When Y2Ni2Ge (Immm, orthorhombic) is calculated with r2SCAN, the bulk modulus is 105 GPa.

We ran r2SCAN on ScNiC2 (P4/nmm) and found that its bulk modulus is 197 GPa.

We ran r2SCAN+rVV10 on RbS (Pbam, orthorhombic) and found that its bulk modulus is 22 GPa.

When Cs3Fe2W9O30 (P1) is calculated with r2SCAN+U, the bulk modulus is 102 GPa.

When Ru5Si3 (Pbam, orthorhombic) is calculated with r2SCAN, the bulk modulus is 268 GPa.

When LaMg2Hg (Fm-3m, cubic) is calculated with r2SCAN, the bulk modulus is 48 GPa.

When SmZn5 (P6/mmm, hexagonal) is calculated with PBE, the bulk modulus is 78 GPa.

We ran PBE on Li6Ti2B6F5 (R-3m) and found that its bulk modulus is 106 GPa.

We ran PBE on K2Na8O5 (I4/mmm, tetragonal) and found that its bulk modulus is 41 GPa.

We ran r2SCAN on K3NaPt2C4 (P63mc) and found that its bulk modulus is 46 GPa.

In experiments on KAlSiO4 (P63), the bulk modulus is 58.6 GPa (powder, synchrotron X-ray diffraction to 6.1 GPa at room temperature). When KAlSiO4 (R-3m, rhombohedral) is calculated with r2SCAN+rVV10, the bulk modulus is 74 GPa.

When CuVO3 (Im-3) is calculated with PBE, the bulk modulus is 223 GPa.

We ran PBE on V3MoSiB4 (Pmmn, orthorhombic) and found that its bulk modulus is 263 GPa.

We ran PBE on Er3Mg2 (I4/mmm) (no spin) and found that its bulk modulus is 42 GPa.

Experimentally, YB6 (Pm-3m) has a bulk modulus of 165.9 GPa (cubic CaB6-type, 300 K, synchrotron X-ray diffraction in diamond anvil cell). When YB6 (Pm-3m) is calculated with r2SCAN, the bulk modulus is 180 GPa.

We ran r2SCAN on CeGd2Au2 (Pbam, orthorhombic) and found that its bulk modulus is 66 GPa.

When EuCoGa5 (P4/mmm, tetragonal) is calculated with r2SCAN, the bulk modulus is 84 GPa.

In the lab, Na2CO3 (C2/m) shows a bulk modulus of 41 GPa (single crystal, 295 K, single-crystal X-ray diffraction in a diamond anvil cell). When Na2CO3 (P-1, triclinic) is calculated with PBE, the bulk modulus is 36 GPa.

We ran PBE on Gd2RhPd3Sn2 (P-4m2, tetragonal) and found that its bulk modulus is 113 GPa.

When AgPbI3 (P21/m) is calculated with r2SCAN+rVV10, the bulk modulus is 13 GPa.

We ran r2SCAN on Sc2Pt2Pb (P4/mbm) and found that its bulk modulus is 119 GPa.

When CrTiN2 (Pmm2) is calculated with PBE, the bulk modulus is 307 GPa.

We ran r2SCAN on EuPtIn (Pnma, orthorhombic) and found that its bulk modulus is 81 GPa.

We ran PBE on CsCl-type LaMg and found that its bulk modulus is 34 GPa.

When VMnFeSi (F-43m, cubic) is calculated with r2SCAN, the bulk modulus is 279 GPa.

When Re6BeB2 (Pbcn, orthorhombic) is calculated with r2SCAN, the bulk modulus is 381 GPa.

We ran r2SCAN+rVV10 on CsMgI3 (P6_3/mmc, hexagonal) and found that its bulk modulus is 15 GPa.

We ran r2SCAN on YMgSi (Pnma, orthorhombic) and found that its bulk modulus is 74 GPa.

We ran r2SCAN on ScNi2CuZn2 (P6/mmm, hexagonal) and found that its bulk modulus is 133 GPa.

We ran r2SCAN on Hf4MoAs3 (I4/mcm) and found that its bulk modulus is 161 GPa.

We ran r2SCAN+rVV10 on MgAgAs-type LuAuSn and found that its bulk modulus is 100 GPa.

We ran r2SCAN+U on U3O8 (Cmcm) and found that its bulk modulus is 154 GPa.